Calculated properties

| Compound | Space group | Case | Functional | Remark | Highest optical phonon frequency at Γ [1/cm] | experiment |
|---|---|---|---|---|---|---|
| cubic SrTiO3 | Pm-3m, no. 221 | on the lattice of BaTiO3 | MACE-MPA-0+D3(BJ) (machine-learned potential) | without LO-TO splitting | 463 | unstrained SrTiO3 (cubic perovskite, Pm-3m): highest zone-centre phonon 546.1 cm⁻¹ (single crystal, 300 K, FTIR reflectivity) |